DFT results

- trigonal Ge2PbC3 (P3m1), [0001] axis strained uniaxially by -2.25%: r2SCAN meta-GGA mean atomic volume 14.2 Å³ per atom
- tetragonal SnGeTe2 (P4/mmm), biaxially strained by +3% in the (001) plane: DFT (PBE) mean atomic volume 31.9 Å³ per atom
- γ′-trinickel aluminide: EAM (force field) mean atomic volume 12.1 Å³ per atom
- monoclinic EuCaMn4P4 (P2/m), biaxially strained by +1.6% in the (001) plane: DFT (PBE) mean atomic volume 17.4 Å³ per atom
- rhombohedral BaPb3 (R-3m), [0001] axis strained uniaxially by -2%: PET-MAD-S 1.6 (machine-learned potential) mean atomic volume 34.0 Å³ per atom
- tetragonal Hf3TiO8 (P-4m2): DFT (PBE) mean atomic volume 11.1 Å³ per atom
- GaAl2PAs2 (P3m1), at 0.5 GPa: SevenNet-0+D3(BJ) (machine-learned potential) mean atomic volume 21.7 Å³ per atom
- tetragonal YInN2 (P4/mmm), [110] axis strained uniaxially by -1%: PET-MAD-S 1.6 (machine-learned potential) mean atomic volume 13.7 Å³ per atom
- osbornite (titanium mononitride): DFT (PBE) mean atomic volume 9.7 Å³ per atom [observed: volume 9.49 Å³/atom (diffraction)]
- tetragonal C3Si (P-4m2): DFT (PBEsol) mean atomic volume 7.9 Å³ per atom
- tetragonal CoNiSi2 (P4/mmm), biaxially strained by -3.6% in the (100) plane: PET-OMat-S (machine-learned potential) mean atomic volume 10.9 Å³ per atom
- cubic lithium oxide chloride (Pm-3m), biaxially strained by +2.25% in the (111) plane: DFT (PBEsol) mean atomic volume 11.7 Å³ per atom
- triclinic Cd3ZnO4 (P-1), ordered C2/m structure: MACE-MPA-0 (machine-learned potential) mean atomic volume 12.7 Å³ per atom
- zinc-blende ZnSe (F-43m), +3% biaxial strain in the (111) plane: DFT (PBE) mean atomic volume 24.6 Å³ per atom [observed: unstrained ZnSe (F-43m): volume 22.55 Å³/atom (diffraction)]
- trigonal PtCu2 (P-3m1): DFT (PBEsol) mean atomic volume 12.8 Å³ per atom
- tetragonal GaBP2 (P-4m2), 33% unlike-species pairs, Pmm2 ordering: PET-OMat-S (machine-learned potential) mean atomic volume 15.9 Å³ per atom